Calculated properties

BiSbTe₃ (space group Cm, no. 8), at a pressure of 1 GPa by PBE+D3(BJ) (remark: doubtful) => density of electronic states g(E) within roughly 0.2 eV on either side of the Fermi level 0.069 states/eV per atom
PbSi₂C₂Sn (space group P3m1, no. 156), in the unit cell of TiSi₂C₂Sn by DFT (PBEsol) => density of electronic states g(E) within roughly 0.2 eV on either side of the Fermi level 0.274 states/eV per atom
Hf₂Zr₃N₅ (space group R3̄m, no. 166), biaxially strained by -1.5% in the (0001) plane by DFT (PBE) => density of electronic states g(E) within roughly 0.2 eV on either side of the Fermi level 0.334 states/eV per atom, strain-induced change in total energy 7.864 meV per atom, average in-plane stress (tensile positive) -7.029 GPa
Ag₄CuInSn₂ (space group Pm, no. 6), (010) in-plane biaxial strain of -3%, no out-of-plane cell relaxation by DFT (r2SCAN) => density of electronic states g(E) within roughly 0.2 eV on either side of the Fermi level 0.275 states/eV per atom, average in-plane stress (tensile positive) -5.741 GPa
NaAuB₂Te₄ (space group I422, no. 97) by DFT (PBEsol) => density of electronic states g(E) within roughly 0.2 eV on either side of the Fermi level 0.245 states/eV per atom
L12 FeNi3 (space group Pm-3m) by DFT (LDA) => density of electronic states g(E) within roughly 0.2 eV on either side of the Fermi level 0.754 states/eV per atom, spin polarization near EF -58.92 %, largest local magnetic moment (spin contribution) 2.748 Bohr magnetons [observed: ordered moment 2.97 μB (for Fe, neutron diffraction)]
Si₂GeSn (space group Pmma, no. 51), +1.6% uniaxial deformation along [100], cell otherwise fixed by DFT (PBE) => density of electronic states g(E) within roughly 0.2 eV on either side of the Fermi level 0.082 states/eV per atom, strain-induced change in total energy 1.865 meV per atom, stress along the uniaxial loading direction (positive for tension) 1.669 GPa
tetragonal Mo₂B, (001) in-plane biaxial strain of +2%, no out-of-plane cell relaxation by DFT (PBEsol) => density of electronic states g(E) within roughly 0.2 eV on either side of the Fermi level 0.756 states/eV per atom, strain-induced change in total energy 19.62 meV per atom, average in-plane stress (tensile positive) 12.90 GPa
MgYLuGe₂ (space group Cmmm, no. 65) by DFT (PBEsol) => density of electronic states g(E) within roughly 0.2 eV on either side of the Fermi level 0.275 states/eV per atom
Zr₃O (space group R3̄c, no. 167), +0.5% [0001] uniaxial strain by DFT (PBE) (remark: doubtful) => density of electronic states g(E) within roughly 0.2 eV on either side of the Fermi level 0.443 states/eV per atom
W₆PdZn (space group P4/mmm, no. 123), -1.6% [110] uniaxial strain by DFT (PBE) => density of electronic states g(E) within roughly 0.2 eV on either side of the Fermi level 0.623 states/eV per atom, strain-induced change in total energy 2.405 meV per atom, stress along the uniaxial loading direction (positive for tension) -2.830 GPa
PbSi₃C₄ (space group R3m, no. 160) by DFT (LDA) => density of electronic states g(E) within roughly 0.2 eV on either side of the Fermi level 0.293 states/eV per atom
Sr₂ZrNbO₆ (space group P4/mmm, no. 123) by WC => density of electronic states g(E) within roughly 0.2 eV on either side of the Fermi level 0.207 states/eV per atom
IrPdSi₂ (space group Pmm2, no. 25), in the unit cell of IrNiSi₂ by DFT (PBE) => density of electronic states g(E) within roughly 0.2 eV on either side of the Fermi level 0.276 states/eV per atom, Fermi velocity averaged over the Fermi surface 5.750 10⁵ m/s
MoWN₂ (space group P6̄m2, no. 187), biaxially strained by +2% in the (0001) plane by optB88-vdW => density of electronic states g(E) within roughly 0.2 eV on either side of the Fermi level 0.550 states/eV per atom
LiPd (space group P6̄m2, no. 187) by DFT (PBE) => density of electronic states g(E) within roughly 0.2 eV on either side of the Fermi level 0.327 states/eV per atom, Fermi velocity averaged over the Fermi surface 7.327 10⁵ m/s
InPtZn (space group Imma, no. 74), +2.4% uniaxial deformation along [001], cell otherwise fixed by LDA (VWN) => density of electronic states g(E) within roughly 0.2 eV on either side of the Fermi level 0.335 states/eV per atom
AuTe₂I (space group Pmma, no. 51) by PW91 (remark: doubtful) => density of electronic states g(E) within roughly 0.2 eV on either side of the Fermi level 0.113 states/eV per atom
MgAg₂Cd (space group Fm3̄m, no. 225) by vdW-DF-cx => density of electronic states g(E) within roughly 0.2 eV on either side of the Fermi level 0.261 states/eV per atom, Fermi velocity averaged over the Fermi surface 13.79 10⁵ m/s
Ni₄Ge₃Si₃ (space group P6̄m2, no. 187) by DFT (PBEsol) => density of electronic states g(E) within roughly 0.2 eV on either side of the Fermi level 0.291 states/eV per atom
MoTe₂, two-dimensional structure by DFT (PBE) => density of electronic states g(E) within roughly 0.2 eV on either side of the Fermi level 0.224 states/eV per atom
WMo4As4P (space group Cm), +2.4% biaxial strain in the (001) plane, other dimensions held by DFT (LDA) => density of electronic states g(E) within roughly 0.2 eV on either side of the Fermi level 0.486 states/eV per atom, strain-induced change in total energy 28.89 meV per atom, average in-plane stress (tensile positive) 11.58 GPa
NiSBr, two-dimensional structure, uniaxial strain of +6% parallel to the shortest primitive vector by DFT (PBE) => density of electronic states g(E) within roughly 0.2 eV on either side of the Fermi level 0.658 states/eV per atom
Ni3Ag3Sn2 (space group P4mm), at 4 GPa by DFT (r2SCAN) => density of electronic states g(E) within roughly 0.2 eV on either side of the Fermi level 0.520 states/eV per atom